{"compound": "AlSb", "method": "MACE-MPA-0+D3(BJ) (machine-learned potential)", "V/N [Å^3/atom]": 28.9, "expt.": "volume = 28.86 Å³/atom (diffraction)"}
{"compound": "monoclinic MoZrSe2Te2", "space_group": "Pm", "system": "neutral vacancy on the Mo sublattice (V_Mo), cell size N_atoms = 24", "method": "LDA", "electronic density of states near the Fermi level (within about 0.4 eV) [states/eV per atom]": 0.594}
{"compound": "trigonal CdSiNSb", "space_group": "P3m1", "system": "(11-20) facet, film 5.9 angstroms in thickness", "method": "r2SCAN", "ionization energy [eV]": 5.05}
{"compound": "rhombohedral NiCo3Si4", "space_group": "R3", "system": "Al at the Si position (Al_Si) (next to 6 Co, 1 Ni and 6 Si), 6.25% Al substitution", "method": "r2SCAN", "cell length a [Å]": 6.211, "cell parameter along the c axis [Å]": 7.683, "average distance from the impurity site to the 13 nearest atoms [Å]": 2.550, "relative variation of the volume per atom [%]": 0.553}